Computed values

- PbAlF7 [P-1]: r²SCAN volume per atom 11.8 Å^3/atom
- LiMn2O4 [P213]: r²SCAN+U volume per atom 10.0 Å^3/atom [experimental value: LiMn2O4 (Fd-3m): volume 9.98 Å³/atom (diffraction)]